Calculated properties

According to HSE06 hybrid DFT, Co10Ge3O16 (R-3m, no. 166) has a magnetic moment of 0.0 μB per atom.
According to r2SCAN+rVV10, SbS (P-3m1, no. 164) has a density of 4.95 g/cm³, an energy above competing phases of 79 meV/atom, a cohesive energy of 3.12 eV/atom and a states at Fermi level of 0.04 per eV per atom.
According to r2SCAN meta-GGA, ScAu8 (I4/mmm) has a bulk modulus of 142 GPa.
At the r2SCAN+rVV10 level, elemental sulfur (S) (R-3, no. 148) shows a volume of 23 Å³ per atom. Measurements on S (R-3) find a volume of 24.10 Å³/atom (diffraction).
According to r2SCAN+U, MgCoAs2O7 (P2_1/c, no. 14) has a volume of 12 Å³ per atom.
At the DFT (PBEsol) level, GdFe2 (Fd-3m, no. 227) shows a bulk modulus of 121 GPa. Measurements on GdFe2 (Fd-3m) find a bulk modulus of 104 GPa (powder, energy-dispersive XRD in diamond anvil cell).
According to r2SCAN+rVV10, Ruddlesden–Popper Cs2PbBr4 has a shear modulus of 6 GPa and a Young's modulus of 17 GPa.
At the r2SCAN meta-GGA level, orthorhombic NdNiO3 (remark: 4f moments left out) shows a largest atomic moment of 0.97 μB, a magnetisation of 0.21 T, a size of the spin polarisation at Fermi level of 100 % and a lead of parallel spins over the best other order of 16 meV per magnetic atom. When it is measured, the ordered moment is 2 μB (perovskite, for Nd, 0.2 K, large-moment Nd site).
According to AFQMC on cohesion (against r2SCAN+rVV10), ordered Rb0.5Li0.5Cl (Cmcm, no. 63) has a correction by AFQMC to the cohesive energy of -0.01 eV per atom.
At the r2SCAN+DMFT at 600 K with a fixed double counting, paramagnetic level, Y2ScFeGe3 (C2/m, no. 12) (double counting: fixed, bands: r2scan, kelvin: 600) shows a paramagnet's gap by DMFT of 0.0 eV, a paramagnet's largest lasting local moment along one axis by DMFT of 0.98 μB and a largest instantaneous local moment along one axis by DMFT of 2.04 μB.
According to AFQMC on the volume (against r2SCAN), LiYRuH6 (F-43m, no. 216) has a correction by AFQMC to the volume of -1.6 %.
According to r2SCAN meta-GGA, CoV2Se4 (C2/m) has a density of 5.99 g/cm³, an energy above competing phases of 19 meV/atom and a cohesive energy of 4.25 eV/atom.
At the r2SCAN meta-GGA level, Ti3B4 (Immm, no. 71) shows a bulk modulus of 233 GPa.
According to r2SCAN+U, CaV3O8 (C2/m, no. 12) has a formation energy of -2.6 eV per atom.
At the r2SCAN+rVV10 level, chalcopyrite-ordered GaSb0.5As0.5 shows a volume of 25 Å³ per atom.
At the r2SCAN meta-GGA level, CaTi2Bi2O (P4/mmm, no. 123) shows a formation energy of -1.3 eV per atom.